Simulation summary

Crystal & Space group & System & expt. & Functional & Remark & Result \\
\hline
SnScMg₂ & P4/mmm & at 6 GPa & - & r2SCAN & - & lowest Γ-point phonon frequency excluding acoustic modes (imaginary reported as negative) 161.7 1/cm \\
TlLi₃ & Fm3̄m & -0.5% biaxial strain in the (111) plane & - & WC & - & DOS near EF (about ±0.2 eV) 0.388 states/eV per atom; mean Fermi speed 8.515 10⁵ m/s \\
K₂RbCsO₄ & C2 & - & - & LDA & doubtful & directional harmonic mean hole mass ⟨1/mh*⟩⁻¹ 6.983 m_e \\
AlB₂P₂As & I4̄m2 & +1.5% biaxial strain in the (100) plane & - & r2SCAN & - & energy relative to the unstrained structure 6.420 meV atom⁻¹; average in-plane stress (σxx + σyy)/2 (tensile > 0) 4.514 GPa \\
TiPt6Si4 & P-6m2 & - & - & HSE06 & - & formation energy -0.8 eV/atom \\
SnInSr & P6₃mc & - & - & HSE06 & - & average volume per atom 30 Å³/atom \\
AlGa₃In₃Sb₇ & R3m & - & - & SevenNet-l3i5 (machine-learned potential) & without LO-TO splitting & highest Γ-point phonon frequency 259 1/cm \\
perovskite ZnKF₃ & - & at 20 GPa & - & TPSS & - & theoretical band gap Eg 4.4 eV \\
B₄P₂AsSb & Amm2 & - & - & LDA & - & directional harmonic mean hole mass ⟨1/mh*⟩⁻¹ 0.259 m_e \\
Mg₂KRbP₂ & P4mm & - & - & r2SCAN & - & length of lattice vector a 4.465 Å; unit-cell edge length c 7.790 Å; density 2.514 g/cm3; average nearest-neighbor distance ⟨dNN⟩ 2.903 Å \\
AgYSe₂ & C2 & - & - & PBEsol & - & polycrystalline transverse sound velocity 1.825 km s⁻¹; elastic Debye temperature θD 212.3 K \\
RhO₂F₆ & P1̄ & at 2 GPa & RhO2F6 (P-1) at ambient pressure: volume = 12.90 Å³/atom (diffraction) & r2SCAN+D3(BJ) & - & average volume per atom 12 Å³/atom \\
Pb2CdSn2S5 & R-3m & +0.75% biaxial strain in the (0001) plane & - & HSE06 & - & theoretical band gap Eg 0.7 eV \\
Cu₃MgS₂Te₂ & R3m & - & - & PBEsol & - & DOS near EF (about ±0.2 eV) 0.531 states/eV per atom \\
Al₃InP₃Sb & P3m1 & - & - & r2SCAN & - & formation energy -0.5 eV/atom \\
Al₂Ga₂Cd₃ZnCa₂ & C2 & +0.75% shear strain between [001] and [010] & - & N12 & - & DOS near EF (about ±0.2 eV) 0.318 states/eV per atom; energy relative to the unstrained structure 0.124 meV atom⁻¹; shear stress 0.258 GPa \\
ZrNb2Al2 & P4/mbm & - & - & MACE-MPA-0 (machine-learned potential) & - & compression modulus 165 GPa \\
LiTaO2 & P63/mmc & - & - & HSE06 & - & theoretical minimum vertical band gap 2.716 eV \\
scheelite-type VYO₄ & - & -1% biaxial strain in the (100) plane & - & rev-vdW-DF2 & - & energy relative to the unstrained structure 1.599 meV atom⁻¹; average in-plane stress (σxx + σyy)/2 (tensile > 0) -2.184 GPa \\
InHBr & C2/m & - & - & r2SCAN & - & formation energy -0.5 eV/atom \\
AlWO₄ & C2/m & +0.5% biaxial strain in the (010) plane & unstrained AlWO4 (C2/m): volume = 9.78 Å³/atom (diffraction) & HSE06 & - & average volume per atom 10 Å³/atom \\
AlSb3Nb4O16 & P1 & - & - & r2SCAN50+SOC & doubtful: the cell isn't fully relaxed & theoretical minimum vertical band gap 6.149 eV \\
ScK₂SbTe₃S & Pm & -1.2% uniaxial strain along [001] & - & r2SCAN & - & average volume per atom 32 Å³/atom \\
Ag₃Cd₂Sr & P6/mmm & - & - & WC & doubtful: it includes the strain energy of another functional's geometry & formation energy -0.2 eV/atom \\